Simulation summary

Cs₂PbSnI₆ (P4/m) by PET-OMat-S (machine-learned potential) → compression modulus 15 GPa
PtIrNi2Si4 (Pm) by PET-OMat-S (machine-learned potential) → compression modulus 178 GPa
Nb2CrSi6 (C222) by PET-OMat-S (machine-learned potential) → compression modulus 177 GPa
TlInBi2 (P4/mmm) by SevenNet-0 (machine-learned potential) → compression modulus 33 GPa
Sr4Te3Se (Pm-3m), on the lattice of Ca4Te3Se by SevenNet-0 (machine-learned potential) → compression modulus 72 GPa
Cd₂Hg₂S₃Se (Cm) by SevenNet-l3i5 (machine-learned potential) → compression modulus 50 GPa
Ta2IrCo5 (Amm2) by GGA-PBEsol → compression modulus 287 GPa
GaAlAsSb (P3m1) by PET-MAD-S 1.6 (machine-learned potential) → compression modulus 56 GPa
cubic WC by PET-MAD-S 1.6 (machine-learned potential) → compression modulus 337 GPa; vs experiment: WC (P-6m2): bulk modulus = 421 GPa
Cd3HgZnTe5 (Cm) by Stillinger-Weber (force field) → compression modulus 45 GPa
NaNb4O5F (P4/mmm) by SevenNet-l3i5 (machine-learned potential) → compression modulus 148 GPa
rutile NbO₂ (P4₂/mnm) by MACE-MPA-0 (machine-learned potential) → compression modulus 230 GPa; vs experiment: NbO2 (distorted rutile (alpha), I41/a): bulk modulus = 230 GPa (powder, equation of state from x-ray diffraction)